Simulation summary

| Crystal | Space group | Case | Method | Volume [Å³/atom] | experimental value |
|---|---|---|---|---|---|
| TiNb2CN2 | P3m1 | -1.2% uniaxial strain along [11-20] | PBEsol | 10.3 | - |
| Ta2PdS2Se4 | C2/m | ε_biax = +1% in the (010) plane | PBE+D3(BJ) | 20.9 | - |
| ordered MgCl1.5Br0.5 | P3m1 | - | PBE+D3(BJ) | 23.2 | - |
| Pt2TiSe6 | P-3m1 | ε_biax = -2.4% in the (0001) plane | PBE+D3(BJ) | 20.1 | - |
| Cd2ScKF8 | Cm | uniaxial strain ε = +1.5% along [010] | MACE-MPA-0 (machine-learned potential) | 19.1 | - |
| half-Heusler CoTiAs | - | 10 GPa | PBEsol | 13.5 | - |
| cubic cesium hexafluoroaluminate | - | uniaxial strain ε = +1% along [111] | MACE-MPA-0 (machine-learned potential) | 21.0 | unstrained Cs3AlF6 (Fm-3m): volume 20.26 Å³/atom (diffraction) |
| HgBa2Ca2Cu3O8 | P4/mmm | +0.75% biaxial strain in the (100) plane | PBEsol | 14.9 | - |
| ordered Ta1.5Nb0.5O5 | Pm | - | PET-MAD-S 1.6 (machine-learned potential) | 18.0 | - |
| AuN2 | Fmmm | - | LDA | 13.4 | - |
| MnV3NbTa | R3m | ε_biax = +1% in the (0001) plane | PBE | 14.8 | - |
| TaSiC2 | P63mc | - | SevenNet-l3i5 (machine-learned potential) | 12.4 | - |
| GaV12Er2Ge11 | P-6m2 | - | PBE | 15.6 | - |
| SnSi4C5 | P3m1 | +2% uniaxial strain along [0001] | PBE | 11.8 | - |
| Ge3Sb2S3Te3 | Cm | ε_biax = +1.5% in the (100) plane | r2SCAN | 29.0 | - |
| ordered Ga0.6In0.4N | R-3m | - | PBEsol | 10.7 | - |
| AuAgLi3Br5 | Imm2 | - | PBE+D3(BJ) | 21.4 | - |
| NiPdK3O4 | Cmcm | - | PBE+U | 17.8 | - |
| Ni3CoSi4 | R3 | uniaxial strain ε = +2% along [0001] | PET-MAD-S 1.6 (machine-learned potential) | 11.0 | - |
| MoTiSr2O6 | I4/m | ε_biax = -1% in the (110) plane | MACE-MPA-0 (machine-learned potential) | 12.7 | - |
| breithauptite (nickel antimonide) | P63/mmc | ε_biax = -0.75% in the (0001) plane | PET-OMat-S (machine-learned potential) | 17.4 | unstrained NiSb (P63/mmc): volume 17.28 Å³/atom (diffraction) |
| In6Ni3La | Pmmn | - | PBE | 20.6 | volume 20.12 Å³/atom (diffraction) |
| ordered Ga0.5Al0.5N | P3m1 | uniaxial strain ε = -1% along [1-100] | PET-MAD-S 1.6 (machine-learned potential) | 10.8 | - |
| chalcopyrite cadmium tin arsenide | I-42d | - | SevenNet-l3i5+D3(BJ) (machine-learned potential) | 28.3 | - |